Compound, Symmetry, System, Functional, Cell volume per atom [Å^3/atom], measured
chalcopyrite ZnGeP2, I-42d, -0.5% biaxial strain in the (001) plane, DFT-PBEsol, 20, unstrained ZnGeP2 (I-42d): volume = 20.05 Å³/atom (diffraction)
AuPO4, C2/c, -, SevenNet-0 (machine-learned potential), 15, -
Hg5S2Se3, Imm2, -, SOGGA, 27, -
InMg3Ni2Rh2, Fmmm, (100) in-plane biaxial strain of +3%, r2SCAN+rVV10, 15, -
SrLaCu2P2, P-3m1, -, rSCAN, 20, -
In4Co, Pm-3m, -, rev-vdW-DF2, 25, -
SnRhScMg, F-43m, -, r2SCAN+rVV10, 18, -
InAlP2, P-4m2, +1.5% biaxial strain in the (110) plane, BEEF-vdW, 24, -
PtPdF6, R-3, -, DFT-PBEsol, 13, volume = 13.11 Å³/atom (diffraction)
Ir2BaSb2, I4/mmm, -, TM, 24, -
Ra2NaO6Br, Fm-3m, (001) in-plane biaxial strain of -0.5%, DFT-HSE06, 14, -
Sn3Cu2Sc3, P-62m, -, DFT-r2SCAN, 20, -
ordered Ga2SnTe0.5S0.5, I-4, -, TM, 27, -
SnInAu, P4/nmm, -, DFT-HSE06, 23, -
Ca3BAsO3, P63/mmc, -, DFT-PBEsol, 17, -
Ru4NiCo, P4/mmm, -, r2SCAN+rVV10, 12, -
zinc-blende gallium phosphide, F-43m, -, DFT-PBEsol, 20, volume = 20.24 Å³/atom (diffraction)
ordered Mg0.4Cd0.4Zn0.2S, I-4m2, -, PET-MAD-S 1.6 (machine-learned potential), 23, -
CaBa2SeO6, Fm-3m, -, DFT-HSE06, 14, -
epsilon-tantalum nitride, P-62m, -, rev-vdW-DF2, 11, volume = 11.34 Å³/atom (diffraction)
L12 Pd3Ti, Pm-3m, (001) in-plane biaxial strain of +1%, WC, 15, unstrained Pd3Ti (Pm-3m): volume = 13.94 Å³/atom (diffraction)
Al3BP3N, Pmm2, -, r2SCAN+D3(BJ), 15, -
Ni2ZrMg, Immm, -, PET-OMat-S (machine-learned potential), 15, -
VTa3C2Si2, Pm, -, DFT-PBEsol, 13, -
ordered TiTaSi0.25Ge0.75, Amm2, -, HSE03, 17, -
InAuS2, R-3m, -, DFT-r2SCAN, 24, -
lead dioxide (PbO2), I4/m, uniaxial strain ∥ [110]: -4.5%, r2SCAN+rVV10, 17, unstrained PbO2 (P42/mnm): volume = 13.88 Å³/atom (diffraction)
Au5Ge, C2/m, -, DFT-PBEsol, 17, -
Bi2SnZn, I-42d, -, r2SCAN+SOC, 35, -
GeSc2STe3, R3m, -, r2SCAN+rVV10, 26, -
ordered TiTa0.5Nb1.5, Cmmm, -, DFT-PBEsol, 17, -
Pd2ZrCeSb2, C2/m, uniaxial strain ∥ [11-20]: +3%, DFT-PBEsol, 21, -